First-principles data

Compound; Space group; System; Theory; Remark; Result; measured
gallium monoselenide (GaSe); -; ultrathin sheet; r2SCAN+D3(BJ); -; calculated minimum direct band gap 2.602 eV; -
HfSTe; -; ultrathin sheet; GGA-PBE; doubtful: it includes the strain energy of another functional's geometry; E_f -1.13 eV/atom; -
monoclinic ordered Mg0.5Cd0.5O; Cm, no. 8; -; GGA-PBE; -; E_f -1.81 eV/atom; -
BiSbSTe2; -; sheet; PBE+D3(BJ); -; calculated bandgap energy 0.83 eV; -
molybdenum(IV) selenide (MoSe2); -; ultrathin sheet, bilayer, parallel stacking, Se over Se; rev-vdW-DF2; -; IP 5.53 eV; -
MnBi2Te4; -; ultrathin sheet; PBE+D3(BJ); -; calculated bandgap energy 0.61 eV; -
cubic strontium titanium trioxide; -; -; SevenNet-l3i5 (machine-learned potential); -; mean atomic volume 12.3 Å³/atom; volume 11.85 Å³/atom (diffraction)
orthorhombic InAl2N3; Imm2, no. 44; -; GGA-PBE; doubtful; directionally averaged hole effective mass (harmonic mean) 1.345 m_e; -